## platinum silicide Pt2Si (space group Pnma)
WC results
energy of formation: -0.63 eV/atom
measured: Pt2Si (I4/mmm): formation enthalpy = -190 kJ/mol (298.15 K, calorimetry)

## Na4SiGeS6 (space group Cm)
DFT-r2SCAN results
remark: doubtful: it includes the strain energy of another functional's geometry
energy of formation: -1.08 eV/atom

## scandium tantalum oxide ScTaO4 (space group I4_1md)
DFT-PBEsol results
energy of formation: -3.26 eV/atom

## PtSnSSe3 (space group Pm), isolated sheet, number of layers: 1
PET-MAD-S 1.6 (machine-learned potential) results
remark: doubtful: it includes the strain energy of another functional's geometry
energy of formation: -0.42 eV/atom

## TaCu3SeS3 (space group R3m)
DFT-PBE results
energy of formation: -0.60 eV/atom

## mercury zinc telluride HgZn3Te4 (space group Cm)
DFT-PBEsol results
energy of formation: -0.32 eV/atom

## 4H-SiC
DFT-r2SCAN results
remark: doubtful: it includes the strain energy of another functional's geometry
energy of formation: -0.36 eV/atom
measured: formation enthalpy = -66.6 kJ/mol (4H)

## Mo2W2S5Se3 (space group Cm)
r2SCAN+D3(BJ) results
energy of formation: -0.89 eV/atom

## tantalum vanadium niobium nitride TaVNbN3 (space group P3)
DFT-PBE results
remark: doubtful: it includes the strain energy of another functional's geometry
energy of formation: -1.07 eV/atom

## BN (space group Fmm2)
DFT (LDA) results
remark: doubtful: it includes the strain energy of another functional's geometry
energy of formation: -1.50 eV/atom
measured: BN (phase not stated): formation enthalpy = -254.4 kJ/mol (298 K)

## In3Al2PAs4 (space group Cm)
DFT-PBE results
energy of formation: -0.34 eV/atom

## AlGaIn2Sb3As (space group Cm)
DFT-PBE results
energy of formation: -0.14 eV/atom

## Pd3NiSiGe3 (space group Pm)
DFT-PBEsol results
energy of formation: -0.49 eV/atom

## iron cobalt nickel boride Fe2CoNiB4 (space group Pm)
DFT-r2SCAN results
remark: doubtful: it includes the strain energy of another functional's geometry
energy of formation: -0.22 eV/atom

## indium aluminum gallium antimonide In2AlGaSb4 (space group I-42m)
DFT-PBEsol results
energy of formation: -0.08 eV/atom

## MgHg3S4 (space group P3m1)
DFT-PBE results
energy of formation: -0.44 eV/atom

## Y4Hf2TiSnO14 (space group C2/m)
DFT (LDA) results
remark: doubtful: it includes the strain energy of another functional's geometry
energy of formation: -3.68 eV/atom

## lanthanum aluminum gallium oxide La3AlGa2O9 (space group P-3m1)
SevenNet-l3i5 (machine-learned potential) results
energy of formation: -2.85 eV/atom

## V-Pd-Ni compound VPdNi (space group Imm2)
DFT-PBE results
energy of formation: -0.23 eV/atom

## TiHfBN (space group R3m)
DFT-PBE results
energy of formation: -1.18 eV/atom

## potassium lithium tantalum oxide KLi4TaO5 (space group P-1)
PW91 results
remark: doubtful: it includes the strain energy of another functional's geometry
energy of formation: -2.31 eV/atom

## Ru-Cu-Al compound RuCuAl4 (space group I422)
DFT-PBEsol results
energy of formation: -0.32 eV/atom

## Bi3SbTe6 (space group Cm)
DFT-r2SCAN results
remark: doubtful: it includes the strain energy of another functional's geometry
energy of formation: -0.21 eV/atom

## In2GaB2AlAs6 (space group Cm)
DFT-r2SCAN results
remark: doubtful: it includes the strain energy of another functional's geometry
energy of formation: -0.17 eV/atom